First-principles data

compound & symmetry & case & method & result & experiment \\
\hline
SnGa$_{14}$MnAs$_{16}$ & I$\bar{4}$2m, tetragonal & - & DFT-r2SCAN & magnetization M 0.00 μ_B/atom & - \\
VO$_{2}$F & P2$_{1}$/c, monoclinic & - & r2SCAN+rVV10 & K$_{0}$ 20 GPa & - \\
Na2W2O7 & P21/c & (010) surface & DFT-r2SCAN & VBM depth below vacuum 6.94 eV & - \\
Cd2Cr3IrS8 & C2/m & - & DFT-r2SCAN & formation energy -0.82 eV atom⁻¹ & - \\
MoFeSn & F-43m & - & DFT-HSE06 & calculated direct band gap 1.19 eV; calculated E$_{gap}$ with SO coupling 0.47 eV & - \\
Ir$_{7}$Er$_{3}$CaSi$_{7}$ & P4/nmm, tetragonal & - & DFT-r2SCAN & K$_{0}$ 141 GPa & - \\
EuIn31As31S & R3m & - & r2SCAN+rVV10 & calculated density 5.56 g/cm3; E$_{compound}$ − E$_{competing}$ phases 37 meV per atom; E$_{coh}$ 3.24 eV atom⁻¹ & - \\
orthorhombic YLaO$_{3}$ & Pnma, orthorhombic & neutral vacancy on the O sublattice ($\mathrm{V_{O}}$) & DFT-HSE06 & total magnetic moment difference (cell with one vacancy minus perfect cell) 0.00 Bohr magnetons & - \\
Sn$_{2}$KCsO$_{3}$ & R$\bar{3}$m, rhombohedral & - & DFT-HSE06 & calculated direct band gap 1.63 eV; calculated E$_{gap}$ with SO coupling 1.53 eV; calculated density 4.51 g/cm3; E$_{compound}$ − E$_{competing}$ phases 41 meV per atom & - \\
SiO$_{2}$ & P2/m, monoclinic & - & DFT-HSE06 & calculated E$_{g}$ 7.42 eV & SiO2 (amorphous, fused silica): band gap = 9.0 eV (298 K) \\
Ta$_{4}$Hf$_{8}$Sc$_{4}$C$_{15}$ & P2/m, monoclinic & O in dilute solid solution & DFT-r2SCAN & E$_{sol}$(O_C) -7.34 eV; solution energy of O on the C site at saturation -0.59 eV; volume change per O atom substituting for C -3.6 Å3 & - \\
Be$_{2}$CaP$_{2}$ & P$\bar{3}$m1, trigonal & - & DFT-r2SCAN & formation energy -0.86 eV atom⁻¹ & - \\
TaGaBa$_{2}$O$_{6}$ & Fm$\bar{3}$m, cubic & - & DFT-HSE06 & calculated direct band gap 5.53 eV; calculated E$_{gap}$ with SO coupling 5.43 eV & - \\
RbClO$_{4}$ & P$\bar{3}$m1, trigonal & - & r2SCAN+rVV10 & volume per atom 19.9 Å³ per atom & RbClO4 (Pnma): volume = 16.82 Å³/atom (diffraction) \\
NdCsTe$_{2}$ & R$\bar{3}$m, rhombohedral & - & DFT-HSE06 & volume per atom 42.0 Å³ per atom & volume = 40.78 Å³/atom (diffraction) \\
Fe$_{2}$Ti$_{3}$Mg$_{2}$ & I4/mmm, tetragonal & - & DFT-r2SCAN & calculated density 4.33 g/cm3; E$_{compound}$ − E$_{competing}$ phases 74 meV per atom; E$_{coh}$ 3.89 eV atom⁻¹; total DOS at the Fermi energy 0.60 per eV per atom & - \\
Al$_{2}$Li$_{2}$SiAs$_{4}$ & Pnma, orthorhombic & - & DFT-r2SCAN & volume per atom 20.7 Å³ per atom & - \\
hexagonal GaInO$_{3}$ & P6$_{3}$/mmc, hexagonal & - & HSE06 with spin-orbit coupling where it matters, at 300 K & density of states effective mass for electrons m$_{de}$ with the HSE06 hybrid functional 0.24 m_0 & - \\
Zr4NbGe3 & I4/mcm & (101) surface & DFT-r2SCAN & WF 3.58 eV & - \\
AgAl3AsPS2 & Pmc21 & - & DFT-HSE06 & calculated E$_{g}$ 2.72 eV & - \\
Hf$_{4}$Sc$_{6}$RbCsN$_{12}$ & P2/m, monoclinic & - & DFT-PBEsol & K$_{0}$ 168 GPa & - \\
MgCd2MnTe4 & I-4 & - & DFT-r2SCAN & volume per atom 34.0 Å³ per atom & - \\
CeN2 & C2/c & - & DFT-r2SCAN & formation energy -1.20 eV atom⁻¹ & - \\
Ta$_{4}$Pb$_{5}$O$_{15}$ & P$\bar{3}$m1, trigonal & - & DFT-HSE06 & magnetization M 0.00 μ_B/atom & - \\